Computed values

DFT-PBEsol gives a neutral In-on-Ga antisite in In2GaSb3 in P3m1 (24-atom cell) an average nearest-neighbor outward relaxation at the defect site of 0.113 Å and a displacement d_max of the most displaced host atom of 0.140 Å.
DFT-r2SCAN predicts that a defect stannite ZnGa₂S₄(101) slab (9.3 Å thick film) (remark: doubtful: it includes the strain energy of another functional's geometry) has a surface energy of 0.63 J/m2.
DFT-r2SCAN gives an orthorhombic MgCdZn₂O₄(010) slab in Amm2 (3.9 Å thick film) an E_vac − E_F of 5.79 eV.
LDA (VWN) predicts that the Rh(Sc)⁰ defect in B2 ScRh (cell size N_atoms = 32) has a calculated E_LUMO − E_HOMO of 0.000 eV.
DFT (LDA) gives a (001) slab of ordered Hf₀.₅Zr₀.₅O₂ (~8 Å thick ({101} of the parent tetragonal lattice), outermost O replaced by Se) a calculated lowest direct band-gap energy E_dir of 1.448 eV.
PBE+D3(BJ) gives monoclinic HfVS₄ in C2/m a ΔE_f of -1.26 eV/atom.
HSEsol predicts that a wurtzite H₄NF(10-10) slab (7.5 Å thick film) has a calculated E_gap of 7.38 eV.
DFT (LDA) predicts that an ε-Au₃In(100) slab (4.7 Å thick film) (remark: doubtful: it includes the strain energy of another functional's geometry) has a surface energy of 0.98 J/m2.
DFT-PBE gives MgZn3O4 in R3m a unit cell dimension a of 3.267 Å and a unit cell dimension c of 31.89 Å.
rev-vdW-DF2 predicts that the Te(S)⁰ defect in hexagonal WMoS₂Te₂ in P-6m2 (cell size N_atoms = 24) has an average nearest-neighbor outward relaxation at the defect site of 0.082 Å and a displacement d_max of the most displaced host atom of 0.086 Å.
When AgTlSe (Pnma) is measured, the formation enthalpy is -74.3 kJ/mol (298 K, EMF). DFT-PBEsol predicts that AgTlSe in Pnma has a ΔE_f of -0.21 eV/atom.
DFT (LDA) gives a two-dimensional (2D) nanosheet of alpha-GeSe (3 ML) (remark: doubtful) an energy of cleavage of 0.41 J/m2.
WC gives a two-dimensional (2D) nanosheet of CdMnBr₂Cl₂ (remark: doubtful: it includes the strain energy of another functional's geometry) a mixing energy relative to isostructural CdMnCl₄ and CdMnBr₄ sheets of 1.403 meV per atom.
MACE-MPA-0 (machine-learned potential) gives an orthorhombic TiNbB₂(010) slab in Amm2 (8.2 Å thick film) a surface energy of 3.14 J/m2.
DFT (LDA) gives the N(O) defect in cubic ZrOS (sublattice concentration 1/8) (remark: doubtful) a net magnetic moment of the simulation cell (spin only) of 0.402 μB and a highest spin magnetic moment among all atomic sites of 0.051 μB.
DFT-PBEsol gives a tetragonal CoNiAl₂(110) slab in P4/mmm (6.0 Å thick film) an average nearest-neighbor distance ⟨d_NN⟩ of 2.420 Å, a geometric slab thickness excluding atomic radii of 4.197 Å and a minimum interatomic distance of 2.376 Å.